{"formula": "ordered In0.75Ga0.25Se", "sg": "P3m1, trigonal", "case": "+0.5% biaxial strain in the (0001) plane", "xc": "rev-vdW-DF2", "unit-cell parameter a [Å]": 4.003, "unit-cell parameter c [Å]": 16.68, "ρ_calc [g/cm3]": 5.235, "⟨dNN⟩ [Å]": 2.632, "shortest In–X distance (X in the first shell) [Å]": 2.638, "d_max from In to its first coordination shell [Å]": 2.802}
{"formula": "indium gallium aluminum phosphide In2Ga3AlP6", "sg": "Cm, monoclinic", "case": "-1.5% uniaxial strain along [010]", "xc": "DFT-PBEsol", "unit-cell parameter a [Å]": 14.71, "b-axis length [Å]": 3.875, "unit-cell parameter c [Å]": 9.460, "ρ_calc [g/cm3]": 4.167, "⟨dNN⟩ [Å]": 2.382, "shortest In–X distance (X in the first shell) [Å]": 2.500}
{"formula": "Al2Zr4CN", "sg": "P-3m1, trigonal", "xc": "DFT-PBEsol", "unit-cell parameter a [Å]": 3.263, "unit-cell parameter c [Å]": 14.35, "ρ_calc [g/cm3]": 5.581, "⟨dNN⟩ [Å]": 2.444}
{"formula": "ordered PtGe0.5Si0.5", "sg": "Pmc2_1, orthorhombic", "case": "-1.2% uniaxial strain along [001]", "xc": "DFT-PBEsol", "unit-cell parameter a [Å]": 3.682, "b-axis length [Å]": 6.019, "unit-cell parameter c [Å]": 5.591, "ρ_calc [g/cm3]": 13.16, "⟨dNN⟩ [Å]": 2.434, "shortest Ge–X distance (X in the first shell) [Å]": 2.489}
{"formula": "TiMoN2", "sg": "P-6m2", "case": "+0.8% biaxial strain in the (0001) plane", "xc": "DFT-PBE", "unit-cell parameter a [Å]": 2.889, "unit-cell parameter c [Å]": 5.562, "ρ_calc [g/cm3]": 7.096, "⟨dNN⟩ [Å]": 2.162, "shortest Mo–X distance (X in the first shell) [Å]": 2.152, "d_max from Mo to its first coordination shell [Å]": 2.152}
{"formula": "Cd6S3Se2Te", "sg": "P4/mmm, tetragonal", "case": "at 4 GPa", "xc": "DFT-PBE", "unit-cell parameter a [Å]": 3.960, "unit-cell parameter c [Å]": 16.77, "ρ_calc [g/cm3]": 6.666, "⟨dNN⟩ [Å]": 2.746, "shortest S–X distance (X in the first shell) [Å]": 2.752, "d_max from S to its first coordination shell [Å]": 2.879}
{"formula": "yttrium gallium aluminum nitride YGaAl2N4", "sg": "P3m1, trigonal", "case": "-2% uniaxial strain along [0001]", "xc": "DFT-PBE", "unit-cell parameter a [Å]": 3.313, "unit-cell parameter c [Å]": 10.59, "ρ_calc [g/cm3]": 4.432, "⟨dNN⟩ [Å]": 1.947, "shortest Y–X distance (X in the first shell) [Å]": 2.123, "d_max from Y to its first coordination shell [Å]": 2.324}
{"formula": "SnSi5Ge6", "sg": "P3m1, trigonal", "case": "-1.5% biaxial strain in the (0001) plane", "xc": "DFT (r2SCAN)", "unit-cell parameter a [Å]": 3.912, "unit-cell parameter c [Å]": 19.88, "ρ_calc [g/cm3]": 4.380, "⟨dNN⟩ [Å]": 2.405, "shortest Sn–X distance (X in the first shell) [Å]": 2.525, "d_max from Sn to its first coordination shell [Å]": 2.633}
{"formula": "tin antimonide Sn3Sb4", "sg": "I-43d, cubic", "case": "at 20 GPa", "xc": "DFT-PBEsol", "unit-cell parameter a [Å]": 8.516, "ρ_calc [g/cm3]": 9.067, "⟨dNN⟩ [Å]": 2.870, "average Sb-site bond length (3 nearest neighbors) [Å]": 2.870}
{"formula": "HfTiN2", "sg": "P4/mmm", "xc": "DFT-PBE", "unit-cell parameter a [Å]": 3.133, "unit-cell parameter c [Å]": 4.416, "ρ_calc [g/cm3]": 9.745, "⟨dNN⟩ [Å]": 2.208, "shortest Ti–X distance (X in the first shell) [Å]": 2.208, "d_max from Ti to its first coordination shell [Å]": 2.215}
{"formula": "hafnium zirconium vanadium telluride HfZrVTe6", "sg": "P3m1, trigonal", "xc": "PBE+D3(BJ)", "unit-cell parameter a [Å]": 3.790, "unit-cell parameter c [Å]": 19.27, "ρ_calc [g/cm3]": 7.526, "⟨dNN⟩ [Å]": 2.814, "shortest Hf–X distance (X in the first shell) [Å]": 2.856, "d_max from Hf to its first coordination shell [Å]": 2.858}
{"formula": "GdFeO3-type barium zirconium trisulfide", "xc": "DFT-PBE", "unit-cell parameter a [Å]": 7.168, "b-axis length [Å]": 10.04, "unit-cell parameter c [Å]": 7.027, "ρ_calc [g/cm3]": 4.268, "⟨dNN⟩ [Å]": 2.677, "shortest Ba–X distance (X in the first shell) [Å]": 3.160, "measured": "a = 7.076, b = 9.991, c = 7.027 Å (single crystal, 296 K, single-crystal X-ray diffraction, on the paper's own axes)"}
{"formula": "titanium chromium nitride Ti3Cr2N5", "sg": "C2/m, monoclinic", "xc": "DFT-PBEsol", "unit-cell parameter a [Å]": 9.240, "b-axis length [Å]": 4.169, "unit-cell parameter c [Å]": 6.534, "ρ_calc [g/cm3]": 5.891, "⟨dNN⟩ [Å]": 2.048, "conventional unit cell angle β [degrees]": 134.6}
{"formula": "cobalt platinum nickel silicide CoPtNi2Si4", "sg": "Pm, monoclinic", "case": "-1% biaxial strain in the (010) plane", "xc": "DFT-PBE", "unit-cell parameter a [Å]": 5.201, "b-axis length [Å]": 3.426, "unit-cell parameter c [Å]": 11.52, "ρ_calc [g/cm3]": 7.828, "⟨dNN⟩ [Å]": 2.301, "shortest Co–X distance (X in the first shell) [Å]": 2.275}
{"formula": "tantalum niobium oxide TaNbO5", "sg": "C2/m, monoclinic", "xc": "DFT-PBE", "unit-cell parameter a [Å]": 7.724, "b-axis length [Å]": 7.770, "unit-cell parameter c [Å]": 6.847, "ρ_calc [g/cm3]": 5.953, "⟨dNN⟩ [Å]": 1.941, "conventional unit cell angle β [degrees]": 106.1}
{"formula": "Si2CGe", "sg": "Pm, monoclinic", "case": "-2.25% biaxial strain in the (001) plane", "xc": "DFT-PBEsol", "unit-cell parameter a [Å]": 6.072, "b-axis length [Å]": 3.326, "unit-cell parameter c [Å]": 8.544, "ρ_calc [g/cm3]": 4.065, "⟨dNN⟩ [Å]": 2.011, "shortest C–X distance (X in the first shell) [Å]": 1.879}
{"formula": "Ga2PAs", "sg": "P3m1", "case": "+3% biaxial strain in the (0001) plane", "xc": "DFT-PBEsol", "unit-cell parameter a [Å]": 4.026, "unit-cell parameter c [Å]": 6.380, "ρ_calc [g/cm3]": 4.550, "⟨dNN⟩ [Å]": 2.410, "shortest As–X distance (X in the first shell) [Å]": 2.463, "d_max from As to its first coordination shell [Å]": 2.465}
{"formula": "magnesium iron gallium oxide Mg4FeGaO7", "sg": "P6_3/mmc, hexagonal", "xc": "PBE+U", "unit-cell parameter a [Å]": 3.275, "unit-cell parameter c [Å]": 32.60}
{"formula": "Zn3CdS2Se2", "sg": "P3m1, trigonal", "xc": "DFT-PBE", "unit-cell parameter a [Å]": 4.012, "unit-cell parameter c [Å]": 13.30, "ρ_calc [g/cm3]": 4.750, "⟨dNN⟩ [Å]": 2.440, "shortest Se–X distance (X in the first shell) [Å]": 2.467, "d_max from Se to its first coordination shell [Å]": 2.599}
{"formula": "Zr2Mo5CrN8", "sg": "P2/m", "case": "at 6 GPa", "xc": "DFT (r2SCAN)", "unit-cell parameter a [Å]": 4.954, "b-axis length [Å]": 2.894, "unit-cell parameter c [Å]": 11.30, "ρ_calc [g/cm3]": 8.466, "⟨dNN⟩ [Å]": 2.137, "shortest N–X distance (X in the first shell) [Å]": 2.058}
{"formula": "L12 Au3Ni", "xc": "DFT-PBEsol", "unit-cell parameter a [Å]": 3.948, "ρ_calc [g/cm3]": 17.53, "⟨dNN⟩ [Å]": 2.792}
{"formula": "Co3NiSi4", "sg": "P21", "case": "+3% biaxial strain in the (100) plane", "xc": "DFT-PBE", "unit-cell parameter a [Å]": 4.351, "b-axis length [Å]": 4.592, "unit-cell parameter c [Å]": 9.189, "ρ_calc [g/cm3]": 6.292, "⟨dNN⟩ [Å]": 2.320, "shortest Co–X distance (X in the first shell) [Å]": 2.310}
{"formula": "CoK2Te2O6", "sg": "C2/m, monoclinic", "xc": "PBE+U", "unit-cell parameter a [Å]": 10.22, "b-axis length [Å]": 5.834, "unit-cell parameter c [Å]": 7.193, "conventional unit cell angle β [degrees]": 117.4}
{"formula": "CdZnW2O8", "sg": "P2", "case": "-1.5% biaxial strain in the (100) plane", "xc": "DFT-PBEsol", "unit-cell parameter a [Å]": 4.916, "b-axis length [Å]": 5.755, "unit-cell parameter c [Å]": 4.930, "ρ_calc [g/cm3]": 8.019, "⟨dNN⟩ [Å]": 1.891, "shortest O–X distance (X in the first shell) [Å]": 1.798}